orthorhombic Ge2 Nb1 Si2 Ti3 [Pmmm], at 2.5 gigapascals by PBEsol -> longest distance from Ti to its first shell of neighbours 2.934 Å, change in volume -1.764 %
orthorhombic Fe1 O4 V1 [Cmcm], +0.75% [010]/[001] shear strain by PBEsol -> theoretical band gap 0.00 eV [measured: unstrained Fe1 O4 V1 (P-1): optical gap = 2.1 eV]
A15 Mo3Ir, biaxial ε_∥ = -1.5%, (110) plane by PBEsol -> density of states within about 0.2 eV of the Fermi level 1.157 states/eV per atom, energy relative to the unstrained cell 9.993 meV/atom, mean in-plane stress, positive in tension -6.978 GPa
cubic Mn1 N1 [Fm-3m] by PBEsol (remark: not the ground state) -> net magnetic moment 1.30 μB per atom
In2CO [P3m1] by optB88-vdW -> density of states within about 0.2 eV of the Fermi level 0.198 states/eV per atom, mean Fermi velocity 4.063 10⁵ m/s
tetragonal Ca2 O6 Ti1 Zr1 [P4/mmm], constrained to the Pb2ZrTiO6 lattice by AM05 -> theoretical band gap 2.29 eV
Hf3Zr2S10 [C2/m], +1% uniaxial strain along [010] by PBE+D3(BJ) -> longest distance from Zr to its first shell of neighbours 2.561 Å, mean transverse strain -0.177 %
rhombohedral Cd [R-3m] by PW91 (remark: doubtful) -> mean Fermi velocity 13.86 10⁵ m/s
tetragonal Mg2 S1 Se1 [P4/mmm], uniaxial [110] strain of -0.75% by PBE -> volume 19.8 Å³ per atom
trigonal Ba1 O9 Sr2 Zr3 [P-3m1], constrained to the BaSr2Ti3O9 lattice by MACE-MPA-0+D3(BJ) (machine-learned potential) -> lowest optical phonon at the zone centre (negative if imaginary) -243.6 cm⁻¹
orthorhombic Al2 O6 Te1 [Cmmm] by PBEsol+D3 (remark: doubtful: it includes the strain energy of another functional's geometry) -> energy relative to the P42/mnm order 80.46 meV/atom
tetragonal Cs1 F4 Ga1 [I-4m2] by RPBE -> mean electron effective mass 0.71 electron masses
rhombohedral Ga3 O6 Sb1 [R3] by SevenNet-l3i5+D3(BJ) (machine-learned potential) (remark: without LO-TO splitting) -> highest zone-center phonon frequency 658 cm⁻¹
rhombohedral Ge3 Sn1 [R3m], uniaxial [11-20] strain of -1.5% by SevenNet-l3i5 (machine-learned potential) -> volume 26.2 Å³ per atom
trigonal O3 Pr2 [P-3m1], +3% uniaxial deformation along [1-100], cell otherwise fixed by SevenNet-0 (machine-learned potential) -> energy relative to the unstrained cell 8.532 meV/atom, uniaxial stress, positive in tension 5.513 GPa
cubic Al1 Ca1 Hg1 Li1 [F-43m] by PBEsol -> density of states within about 0.2 eV of the Fermi level 0.183 states/eV per atom, mean Fermi velocity 4.981 10⁵ m/s
hexagonal B1 N2 Sb1 [P-6m2] by rev-vdW-DF2 -> density of states within about 0.2 eV of the Fermi level 0.467 states/eV per atom, mean Fermi velocity 4.621 10⁵ m/s
Mo1 S2, ultrathin sheet, biaxial strain ε_∥ = -0.5% by PBEsol -> mean distance to the nearest neighbour 2.394 Å, height between the outermost atoms 3.460 Å, shortest distance from S to its first shell of neighbours 2.368 Å, longest distance from S to its first shell of neighbours 2.482 Å
tetragonal Lu1 O4 Ta1 [I-4m2] by PBE -> density 8.079 g/cm³, mean distance to the nearest neighbour 2.019 Å, lattice constant a 3.999 Å, lattice constant c 10.79 Å, mean distance from the Lu site to its 6 nearest neighbours 2.214 Å [measured: Lu1 O4 Ta1 (phase not stated): density = 9.75 g/cm³]
α-quartz SiO2 by MACE-MPA-0 (machine-learned potential) -> energy relative to the Pccn structure -7.84 meV/atom
monoclinic Co2 Pt1 Ru1 Si4 [Pm] by PBEsol -> density of states within about 0.2 eV of the Fermi level 0.399 states/eV per atom
ThCr2Si2-type BaCo2As2, spin-unpolarized by PBE -> lattice constant a 3.898 Å, lattice constant c 12.93 Å, density 6.849 g/cm³, mean distance to the nearest neighbour 2.541 Å [measured: BaCo2As2 (ThCr2Si2-type tetragonal, I4/mmm): a = 3.958, c = 12.67 Å (x-ray diffraction)]
Hf3ZrO8 [P-4m2], +3% biaxial strain in the (110) plane, other dimensions held by PBE -> mean distance to the nearest neighbour 2.071 Å, shortest distance from Zr to its first shell of neighbours 2.078 Å, longest distance from Zr to its first shell of neighbours 2.078 Å
In1 S1, ultrathin sheet, constrained to the InSe lattice by PBE -> ionization potential 6.26 eV
triclinic Fe1 Ge4 O12 Y2 [P-1] by PBE+U -> largest spin moment on one atom 3.760 μB
tetragonal As1 Ga2 P1 [P-4m2] by GFN1-xTB (tight binding) -> shear modulus (Hill average) 33.38 GPa, Young's modulus (Hill average) 85.06 GPa, elastic constant C11 113.7 GPa, elastic constant C12 28.35 GPa, elastic constant C13 46.72 GPa, elastic constant C33 94.12 GPa
trigonal Bi1 In2 La1 O6 [P-3m1], biaxial ε_∥ = -0.8%, (0001) plane by PBEsol -> strain normal to the (0001) plane 0.999 %
monoclinic Ge1 Mg2 O6 Sn1 [Cc] by r2SCAN+D3(BJ) -> mean electron effective mass 0.39 electron masses
AlBi2FeO6 [R3], on the lattice of ScBi2FeO6 by PBEsol -> largest spin moment on one atom 3.937 μB
orthorhombic Ge1 Pb1 S2 [Pmc21] by optB88-vdW -> volume 24.9 Å³ per atom
RuIr [Pm-3m] by LDA (remark: doubtful; without LO-TO splitting) -> highest zone-center phonon frequency 174 cm⁻¹
monoclinic Ga2 Ni3 Sb2 [C2/m] by PET-OMat-S (machine-learned potential) -> formation energy -0.24 eV per atom